compound	space group	case	theory	remark	result	experiment
WRu<sub>7</sub>	P-6m2, No. 187	-	r²SCAN	-	formation energy -0.04 eV per atom	-
Nb5W2	R-3m	-	r²SCAN	-	magnetic moment 0.00 μB per atom	-
CdSbP	C2, No. 5	-	the study of doping limits (r2SCAN+rVV10, against HSE06's band edges)	-	n-type doping limit below the conduction-band bottom -0.39 eV; p-type doping limit above the valence-band top 0.01 eV; lower doping limit -0.39 eV	-
Ga<sub>2</sub>SiS	I-42d, No. 122	-	HSE06 with spin-orbit coupling	-	calculated band gap 2.08 eV	-
Cs<sub>4</sub>ZnP<sub>2</sub>	R-3m, No. 166	(10-11) facet	r²SCAN	-	surface energy 0.17 J/m²	-
wurtzite CdSe	P6<sub>3</sub>mc, No. 186	-	r2SCAN+rVV10	-	bulk modulus 54 GPa	bulk modulus = 53.7 GPa (wurtzite)
NdCuSb2	P4/nmm	-	r²SCAN	-	formation energy -0.77 eV per atom	-
ScNiGa<sub>5</sub>	P4/mmm, No. 123	-	r2SCAN+rVV10	-	volume 15.8 Å³ per atom	-
hcp Cd	P6<sub>3</sub>/mmc, No. 194	-	PBEsol	-	formation energy 0.00 eV per atom	Cd (α): formation enthalpy = -0.14 kcal/mol
Y<sub>6</sub>In<sub>2</sub>O	Fm-3m, No. 225	-	PBEsol	-	bulk modulus 67 GPa	-
Y<sub>5</sub>Pd<sub>2</sub>Te<sub>2</sub>	Cmce, No. 64	-	PBEsol	-	density 6.63 g/cm³; energy above competing phases 27 meV/atom; states at Fermi level 0.96 per eV per atom	-
Sr<sub>2</sub>Bi<sub>2</sub>S<sub>5</sub>	P-3m1, No. 164	neutral vacancy on the S sublattice, S-rich	r²SCAN	-	formation energy 1.97 eV	-
Zn2SnGeN4	Pmn21	-	HSE06	-	least vertical distance from the electrons' band to the next, near its edge, in HSE06, up to 5 eV 2.21 eV	-
PdAsS	P213	-	r2SCAN+rVV10	-	bulk modulus 116 GPa	-
SrGeN2	P21/c	-	r2SCAN+rVV10	-	bulk modulus 103 GPa	-
Y2AlTe	Cmcm	-	r2SCAN+rVV10	-	density 5.10 g/cm³; energy above competing phases -19 meV/atom; cohesive energy 4.80 eV/atom; states at Fermi level 0.60 per eV per atom	-
YGaO<sub>3</sub>	R-3, No. 148	-	HSE06	-	calculated band gap 5.74 eV	-
ZnP	Pbca	pH: 7	a Pourbaix diagram (r2SCAN+rVV10, with tabulated energies of ions and oxides)	-	driving force to decompose in water at pH 7 and 1.23 V 5.95 eV per atom; share of its atoms other than O and H that dissolve or leave as gas at pH 7 and 1.23 V 17 %; volume of the solids with oxygen that it turns into at pH 7 and 1.23 V, over its own 2.8	-
Nb<sub>4</sub>W<sub>2</sub>Mo<sub>3</sub>	I4/mmm, No. 139	-	r²SCAN	-	volume 16.6 Å³ per atom	-
Zn2Ge2SbP3	C2	-	a fit to the RPA's screening (on r2SCAN's bands)	-	inverse range of the screening 1.23 Å⁻¹	-
Cu<sub>3</sub>AuGa<sub>4</sub>Te<sub>8</sub>	P1, No. 1	-	r2SCAN+rVV10	-	bulk modulus 58 GPa	-
Zr2Si	I4/mcm	(211) surface	r²SCAN	-	surface energy 2.07 J/m²	-
Ru<sub>4</sub>Ir<sub>3</sub>	P6<sub>3</sub>/mmc, No. 194	no spin	r²SCAN	-	volume 13.8 Å³ per atom	-
ordered W<sub>0.625</sub>Mo<sub>0.375</sub>	P4/mmm, No. 123	(111) facet	r²SCAN	-	surface energy 3.55 J/m²	-
wurtzite-derived Mg<sub>2</sub>SbN<sub>3</sub>	-	(201) facet	r²SCAN	may be polar	surface energy 1.61 J/m²	-
Ba<sub>2</sub>Ca<sub>2</sub>Bi<sub>3</sub>	C2/m, No. 12	(10-1) facet	r²SCAN	-	adsorption energy of whole N2 in r2SCAN -0.25 eV	-
Mn<sub>2</sub>FeGe	F-43m, No. 216	-	r²SCAN	-	density 7.68 g/cm³; energy above competing phases 88 meV/atom; cohesive energy 3.80 eV/atom; states at Fermi level 0.59 per eV per atom	-
Sr<sub>7</sub>Al<sub>12</sub>TaO<sub>24</sub>Se<sub>2</sub>	P1, No. 1	-	r²SCAN	the magnetic order is undecided	magnetic moment 0.02 μB per atom	-
Ge2NaO6Sc pyroxene	-	-	HSE06	-	calculated least direct gap 5.65 eV; calculated band gap with spin-orbit coupling 5.57 eV	-
Ti<sub>5</sub>CO<sub>2</sub>N<sub>2</sub>	R-3m, No. 166	-	r²SCAN	-	formation energy -2.08 eV per atom	-
Cs<sub>2</sub>(NO<sub>2</sub>)(NO<sub>3</sub>)	Ima2, No. 46	-	r²SCAN	-	magnetic moment 0.00 μB per atom	-
TmAgSn	P6<sub>3</sub>mc, No. 186	(20-23) facet	r2SCAN+rVV10	-	surface energy 1.47 J/m²	-